Calculations on the (100) surface of Cs2RbMnO4 [#44] (thickness t = 6.3 Å) with DFT-HSE06 yield a magnetic moment per atom of 0.25 μB/atom.
With DFT (LDA), we obtain for In2S2Se [#166] (remark: doubtful: it includes the strain energy of another functional's geometry) a formation energy of -0.62 eV/atom.
Calculations on the (110) surface of Zr5RuFe4 [#123] (thickness t = 4.5 Å) with DFT-r2SCAN yield a magnetic moment per atom of 0.50 μB/atom.
With DFT-r2SCAN, we obtain for germanium replacing gallium (6-fold site) in Ni6Ga8Al [#148] (substitution level 1/16) a unit cell dimension a of 6.956 angstrom, a c lattice constant of 14.56 angstrom, an average distance from the dopant site to its 6 nearest neighbors of 2.391 angstrom and a relative change in mean atomic volume of 0.015 %.
Calculations on a neutral calcium interstitial in CaPt3P [#107] (25-atom cell, μi = μi(pure element)) with PET-OMat-S (machine-learned potential) (remark: doubtful: the cell, or its vacuum, may be too small for this result) yield an E_f of 2.54 eV.
Calculations on the (010) surface of Pb3Sn2SeTe4 [#44] (thickness t = 12.6 Å) with CHGNet 0.3.0 (machine-learned potential) yield a surface energy γ of 0.06 J m-2.
Calculations on Mg2Rh [P-62m] with DFT-PBEsol yield a computed energy gap of 0.00 eV.
Calculations on the (110) surface of Ta2WMo [#123] (thickness t = 6.8 Å) with WC yield a work function of 4.45 eV.
With DFT-r2SCAN, we obtain for lutetium replacing barium in Ba2Nb5O9 [#123] (substitution level 1/4) a unit cell dimension a of 4.184 angstrom, a c lattice constant of 12.11 angstrom, an average distance from the dopant site to its 12 nearest neighbors of 2.852 angstrom and a relative change in mean atomic volume of -0.837 %.
In the lab, undoped AgAlO2 (Pna21) shows a band gap of 2.95 eV (powder). With DFT-HSE06, we obtain for selenium replacing silver in orthorhombic silver aluminium oxide (substitution level 1/8) a computed widest DOS gap near the Fermi level EF of 1.533 eV, a computed electronic gap between occupied and empty levels of 1.533 eV, a total magnetization of the cell of 1 Bohr magnetons and a largest atomic spin magnetic moment of 0.390 Bohr magnetons.
With DFT-r2SCAN, we obtain for tantalum replacing niobium in D022 NbPd3 (substitution level 1/9) a substitutional energy of -0.16 eV.
Calculations on a neutral nitrogen monovacancy in SrLa2InN [#123] (30-atom supercell) with DFT-r2SCAN yield a DOS near EF (about ±0.4 eV) of 0.555 states/eV per atom.
With DFT-r2SCAN, we obtain for neutral antisite niobium on the titanium sublattice in Ti2TaNbCo12 [#123] (32-atom supercell) an average outward displacement of the defect's nearest neighbors of 0.017 angstrom and a maximum atomic displacement in the host lattice of 0.017 angstrom.
With DFT-r2SCAN, we obtain for gold replacing platinum (10-fold site) in orthorhombic Pt3Si (4.17% Au-doped) a unit cell dimension a of 5.713 angstrom, a unit-cell parameter b of 7.537 angstrom, a c lattice constant of 5.551 angstrom, an average distance from the dopant site to its 2 nearest neighbors of 2.494 angstrom and a relative change in mean atomic volume of 0.640 %.
With vdW-DF-cx, we obtain for the (10-10) surface of Y3NiIn5 [#189] (thickness t = 12.8 Å) a work function of 3.29 eV.
Calculations on the (110) surface of LaPtAs [#109] (thickness t = 7.4 Å) with DFT-PBEsol yield an ionization potential of 3.61 eV.
Calculations on a neutral O interstitial in YIn7 [Fm-3m] (32-atom cell, Y-rich) with DFT (LDA) (remark: doubtful: it includes the strain energy of another functional's geometry) yield an E_f of -3.14 eV.
Calculations on the (001) surface of BaMoO4 (barium molybdate(VI)) [#11] (thickness t = 7.5 Å) with HISS+SOC yield an EA of 0.91 eV.
Calculations on indium replacing zinc in Cd3ZnSe4 [#215] (substitution level 1/4) with DFT (LDA) (remark: doubtful: it includes the strain energy of another functional's geometry) yield a substitutional energy of 0.90 eV.
Calculations on Ag4Hg2Sn2SeS3Te4 [#8] with DFT-PBEsol yield an average distance between Se and its 4 nearest neighbours of 2.639 angstrom and an average distance between S and its 4 nearest neighbours of 2.528 angstrom.
With DFT-PBEsol, we obtain for a neutral Sr interstitial in SrPd4Si [Pmma] (24-atom cell, from the pure elements) an E_f of 1.67 eV.
With DFT-PBEsol, we obtain for the (100) surface of InAlSe2 [#140] (thickness t = 4.1 Å) (remark: doubtful) a work function of 5.13 eV.
Calculations on the (100) surface of Ba2TaAs3 [#63] (thickness t = 19.2 Å) with DFT-PBEsol (remark: doubtful) yield a DOS near EF (about ±0.2 eV) of 0.299 states/eV per atom.
With HSEsol, we obtain for TaMoWAl [#139] a speed of sound (shear waves, polycrystal) of 2.319 km/s and an elastic Debye temperature θD of 309.3 K.
With DFT-r2SCAN, we obtain for the (100) surface of TiCoAl [I4mm] (8.5 Å film) a computed energy gap of 0.00 eV.
Calculations on cobalt replacing iron in FeSi (iron monosilicide) [#221] (substitution level 1/16) with r²SCAN+rVV10 yield a DOS near EF (about ±0.4 eV) of 0.227 states/eV per atom, a degree of spin polarisation around EF of 37.36 %, a total magnetization of the cell of 1.678 Bohr magnetons and a largest atomic spin magnetic moment of 0.915 Bohr magnetons.
Calculations on Sn3GeSi2 [#8] with DFT (LDA) yield a DOS near EF (about ±0.2 eV) of 0.050 states/eV per atom.
Calculations on selenium replacing sulfur in Cu2ZnSiS2Te2 [#42] (substitution level 1/8) with DFT-HSE06 yield a computed widest DOS gap near the Fermi level EF of 0.972 eV and a computed electronic gap between occupied and empty levels of 0.972 eV.
With evGW0@r²SCAN, we obtain for a two-dimensional (2D) nanosheet of PtS2 (platinum disulphide) [#166] (1L) a computed minimum direct band gap of 3.646 eV.
With DFT-HSE06, we obtain for Al7GeC4O4 [#160] (intermediate pair) (remark: doubtful: it includes the strain energy of another functional's geometry) a pair interaction energy (negative = attractive) of -1.672 eV.
Calculations on Y3Pd2 [#148] with DFT-r2SCAN yield a DOS near EF (about ±0.4 eV) of 0.951 states/eV per atom.
Calculations on Bi substituting for Te in Sn2S3Te [P3m1] (1 in 4) with r²SCAN+D3(BJ) yield a DOS near EF (about ±0.4 eV) of 0.233 states/eV per atom.